Calculated properties

compound, space group, system, functional, result, experimental value
Ba3FeN3, P6_3/m, -, r2SCAN+rVV10, largest single-site spin moment (m_max) 1.714 μ_B, -
GaMnSn2V, Cmce, -, GGA-PBE, largest single-site spin moment (m_max) 2.640 μ_B, -
CaLuO4V, Aem2, -, PBE+U, largest single-site spin moment (m_max) 1.850 μ_B, -
AgHoS2, I4_1/amd, -, r²SCAN, largest single-site spin moment (m_max) 3.875 μ_B, -
BiMn2O6Sb, R3, "spin-polarized, FM", GGA-PBEsol, largest single-site spin moment (m_max) 3.673 μ_B, -
CrF3OTl, P2_1, -, PBE+U, largest single-site spin moment (m_max) 2.370 μ_B, -
La3Co2Ga5Sn4, Immm, -, GGA-PBE, largest single-site spin moment (m_max) 0.000 μ_B, -
TaRuO4, P21/c, "+3.6% uniaxial strain along [001], other dimensions held", GGA-PBEsol, largest single-site spin moment (m_max) 0.631 μ_B; longitudinal stress in uniaxial tension (+) or compression (−) 14.38 GPa, -
FeNbO6Pb2, Pmm2, "collinear AFM, moments changing sign from one (100) plane to the next", LAK, largest single-site spin moment (m_max) 4.059 μ_B, "PbFe0.5Nb0.5O3 (alloy, rhombohedral perovskite, R3): ordered moment = 0.8 μB (polycrystal, for Fe, 77 K, neutron diffraction)"
Gd3Ni8Al, P63/mmc, -, PBE+U, largest single-site spin moment (m_max) 6.950 μ_B, -
manganese dioxide, P4_2nm, -, PBEsol+U, largest single-site spin moment (m_max) 2.982 μ_B, "MnO2 (rutile, P42/mnm): ordered moment = 2.34 μB (for Mn, neutron scattering)"
AlFeLa2O6, Fm-3m, 6 GPa, GGA-PBE, largest single-site spin moment (m_max) 3.989 μ_B, -